r²SCAN predicts that ScTe in P6_3mc, no. 186 (remark: doubtful: it includes the strain energy of another functional's geometry) has a formation energy of -0.89 eV per atom.
optB88-vdW predicts that In4NPAs2 in P-42m, no. 111 (0.5 GPa) has a calculated band gap of 0.00 eV.
GLLB-SC gives TaVO5 in Pmm2, no. 25 ([010]–[001] shear strain: +4.5%) a hole mass (harmonic mean over directions) of 3.439 m_e.
LDA gives LuInTa2O8 in P2 (+1.5% biaxial strain in the (001) plane) an energy relative to the unstrained cell of 4.750 meV/atom and a mean in-plane stress, positive in tension of 4.186 GPa.
Tersoff (force field) predicts that a 2D sheet of Si3C5 (+1.6% equibiaxial in-plane strain) has an energy relative to the unstrained cell of 10.76 meV/atom and a mean in-plane stress, positive in tension of 5.218 N/m.
PBE predicts that ordered Ga0.5Al0.5Sb in P-4m2, no. 115 has a bulk modulus of 48 GPa.
PET-MAD-S 1.6 (machine-learned potential) gives ordered Ta0.25Nb0.75N in R-3m, no. 166 (5 GPa) a volume of 10.6 Å³ per atom.
PBE predicts that FeCoNi2 in Pmm2, no. 25 (uniaxial strain ∥ [001]: -0.5%) has a longest distance from Ni to its first shell of neighbours of 2.577 Å and a mean transverse strain of 0.146 %.
PBEsol gives rocksalt HgTe in Fm-3m, no. 225 a volume of 27.1 Å³ per atom. In experiments on HgTe (F-43m), the volume is 33.50 Å³/atom (diffraction).
SevenNet-0+D3(BJ) (machine-learned potential) gives Hf3ZrO8 in Amm2 (+1.5% biaxial strain in the (001) plane) a volume of 11.4 Å³ per atom.
HSE06@PBE predicts that hexagonal CdTe in P6_3mc, no. 186 has a calculated band gap of 1.54 eV. In experiments on CdTe (P63mc), the band gap is 1.47 eV (film, UV-Vis absorption).
PET-OMat-S (machine-learned potential) gives CsCl-type TmCd in Pm-3m (remark: without LO-TO splitting) a highest zone-center phonon frequency of 105 cm⁻¹.
rev-vdW-DF2 gives Mo4SSeTe6 in P3m1 a volume of 23.7 Å³ per atom.
revPBE predicts that Sr2RuHfO6 in P4/mmm (remark: doubtful: it includes the strain energy of another functional's geometry) has a formation energy of -2.38 eV per atom.
PBE gives SnSiWO6 in R3, no. 146 (ε = +1.5% along [0001], all other strain components zero) a mean distance to the nearest neighbour of 1.862 Å, a shortest distance from O to its first shell of neighbours of 1.804 Å and a longest distance from O to its first shell of neighbours of 1.873 Å.
PET-OMAD-S (machine-learned potential) gives Ba2PbSnO6 in P4/mmm, no. 123 (-3% biaxial strain parallel to (001)) an energy relative to the unstrained cell of 25.61 meV/atom and a mean in-plane stress, positive in tension of -9.734 GPa.
AM05 predicts that NbO2 in Fm-3m, no. 225 (remark: doubtful: it includes the strain energy of another functional's geometry) has an energy relative to the C2/m structure of 195.7 meV/atom.
PBEsol gives SnWO5 in I4mm, no. 107 (8 GPa) a lattice constant a of 5.256 Å, a lattice constant c of 8.740 Å, a density of 5.261 g/cm³, a mean distance to the nearest neighbour of 1.827 Å, a shortest distance from Sn to its first shell of neighbours of 1.942 Å and a longest distance from Sn to its first shell of neighbours of 1.956 Å.
GFN1-xTB (tight binding) predicts that ordered Sn0.625Si0.375 in P3m1, no. 156 has an elastic constant C44 of 14.48 GPa.
PET-MAD-S 1.6 (machine-learned potential) gives ZrTaWC3 in P-3m1 (P-3m1 order with 0% unlike pairs) an energy relative to the P3m1 order of 18.22 meV/atom.
PBE gives La2YScO6 in P3m1, no. 156 (remark: without LO-TO splitting) a highest zone-center phonon frequency of 574 cm⁻¹.
MACE-MPA-0 (machine-learned potential) predicts that Na2SbNbO6 in P4/mmm, no. 123 (remark: without LO-TO splitting) has a highest zone-center phonon frequency of 827 cm⁻¹.
HSE06@PBE predicts that ordered Mg0.5Zn0.5O in P3m1, no. 156 (ε = +1.6% along [0001], all other strain components zero) has a calculated smallest direct gap of 3.227 eV. When Mg0.5Zn0.5O (alloy, P63mc) is measured, the band gap is 4.5 eV (film).
PBE predicts that Al3As2PO12 in C2 (remark: doubtful) has a hole mass (harmonic mean over directions) of 8.196 m_e.